[r2SCAN] Cr3Pd12Au [P4/mmm, No. 123]: volume = 14.9 Å³/atom
[r2SCAN] ordered ZnGa0.5Al2.5 [Cmcm, No. 63]: volume = 17.0 Å³/atom
[r2SCAN] BaPd2In2 [I4/mmm, No. 139]: volume = 25.4 Å³/atom
[r2SCAN+rVV10] C14H18BrNO3 [P-1]: volume = 9.5 Å³/atom
[r2SCAN+rVV10] C11H16O2 [P21]: volume = 7.9 Å³/atom
[r2SCAN] Nb2Mn3Ge [R-3m]: volume = 14.7 Å³/atom
[r2SCAN] La2Pd3Si3 [Pmmn, No. 59]: volume = 19.8 Å³/atom
[r2SCAN] MnIrGe [Pnma, No. 62]: volume = 15.2 Å³/atom
[r2SCAN] ordered Ba0.5Ca0.5Ga2 [Imm2, No. 44]: volume = 23.6 Å³/atom
[r2SCAN+rVV10] CsZnSbTe3 [Cmcm]: volume = 35.2 Å³/atom
[r2SCAN] MgFe2CoC [P4/mmm, No. 123]: volume = 11.6 Å³/atom
[r2SCAN] Ag2GeF7 [C2/c]: volume = 16.1 Å³/atom
[r2SCAN] AgCuPtF6 [P42nm, No. 102]: volume = 13.8 Å³/atom
[r2SCAN] Na3Sc2NpS6 [C2/m, No. 12]: volume = 21.5 Å³/atom
[r2SCAN] Ce3NdPm2N6 [C2/m]: volume = 16.5 Å³/atom
[r2SCAN+rVV10] Y3In3TiS8 [R-3m]: volume = 25.1 Å³/atom
[r2SCAN+U] Bi2ZnFeO6 [R3, No. 146]: volume = 12.7 Å³/atom
[r2SCAN+U+rVV10] PbMnInBr5 [C2/c, No. 15]: volume = 35.3 Å³/atom
[r2SCAN] K2CrF8 [C2/m]: volume = 17.1 Å³/atom
[r2SCAN] Rb3Rh2IrSe6 [C2/m, No. 12]: volume = 24.1 Å³/atom
[r2SCAN] CaMgIn2 [Pnma, No. 62]: volume = 26.0 Å³/atom
[r2SCAN] SrBe2F6 [C2/c, No. 15]: volume = 11.4 Å³/atom
[r2SCAN+rVV10] AgMnIn2Te4 [Fmm2]: volume = 33.5 Å³/atom
[r2SCAN] Ni2CoS3 [P3m1, No. 156]: volume = 16.4 Å³/atom
[r2SCAN] Y3Si2O6Cl5 [C2/m, No. 12]: volume = 19.4 Å³/atom; vs experiment: volume 19.24 Å³/atom (diffraction)
[r2SCAN] Sc2CBi [P63/mmc, No. 194]: volume = 18.8 Å³/atom
[r2SCAN] AgNiSbS3 [P212121]: volume = 21.3 Å³/atom
[r2SCAN+rVV10] C10H4S4 [C2221]: volume = 12.9 Å³/atom; vs experiment: volume 13.57 Å³/atom (293 K, diffraction)
[r2SCAN] Y2Fe3Ge5 [Ibam, No. 72]: volume = 16.6 Å³/atom
[r2SCAN+rVV10] PbSn2Se2S [Fmm2, No. 42]: volume = 26.7 Å³/atom
[r2SCAN] BaNiAs [P213, No. 198]: volume = 23.2 Å³/atom
[r2SCAN] Sr2Al7Si [P-4m2, No. 115]: volume = 22.0 Å³/atom